First-principles data

YPt2 (space group Fd-3m) by RPBE -> density of states within about 0.2 eV of the Fermi level 0.591 states/eV per atom
AlGaSb2 (space group P-4m2) by PET-OMAD-S (machine-learned potential) -> volume 28.8 Å³/atom
In2SbScSe2Te4, sheet by DFT-HSE06 -> calculated band gap 0.64 eV
Al2FeO6Ru (space group C2/m) by DFT-PBE -> volume 12.1 Å³/atom
AlGaO4Zn (space group Imma), +1.2% (001) biaxial strain by PBE+D3(BJ) -> mean electron mass 0.29 m_e
ordered In0.5Ga0.5O (space group P-6m2) by PBE+D3(BJ) (remark: without LO-TO splitting) -> top optical phonon 461 cm-1
AgNaSe (space group P4/nmm), +1.5% (001) biaxial strain by DFT (LDA) -> calculated band gap 0.00 eV
CsCl-type AlRu, -1% (001) biaxial strain by DFT (LDA) -> density of states within about 0.2 eV of the Fermi level 0.778 states/eV per atom, mean Fermi velocity 5.640 10⁵ m/s
HfPtS4 (space group P2/m) by PBE+D3(BJ) -> density 7.011 g/cm³, mean distance to the nearest neighbour 2.446 Å, lattice constant a 5.623 Å, lattice constant b 3.595 Å, lattice constant c 5.884 Å, β of the conventional cell 92.21 °
ZnSiO3 (space group Cm) by RPBE -> calculated band gap 1.21 eV
GaIn2O6Sc (space group R3) by DFT-PBEsol -> calculated smallest direct gap 2.591 eV
ZrSnO4 (space group Pmn21) by SevenNet-0 (machine-learned potential) -> energy of formation -2.51 eV/atom
W2MoO9 (space group Cmmm), +1.5% shear strain between [100] and [010] by DFT-PBE (remark: doubtful) -> mean electron mass 0.23 m_e
NaNbO3 (space group R3c), +0.75% axial strain in the [0001] direction by DFT-PBE -> calculated smallest direct gap 2.900 eV; vs lab value: unstrained NaNbO3 (Pbcm): smallest direct gap = 4.45 eV (295 K, spectroscopic ellipsometry)
O6RuSr2Ti (space group I4/m), +1.6% (001) biaxial strain by AM05 -> density of states within about 0.2 eV of the Fermi level 0.339 states/eV per atom, spin polarisation near the Fermi level -31.33 %, largest spin moment on one atom 1.273 μB
PdPtTi2 (space group Pmm2) by MACE-MPA-0 (machine-learned potential) -> shear modulus (Hill average) 39.84 GPa, Young's modulus (Hill average) 110.7 GPa, Poisson's ratio (Hill average) 0.390, longitudinal speed of sound in a polycrystal 4.568 km/s, transverse speed of sound in a polycrystal 1.941 km/s, elastic Debye temperature 261.4 K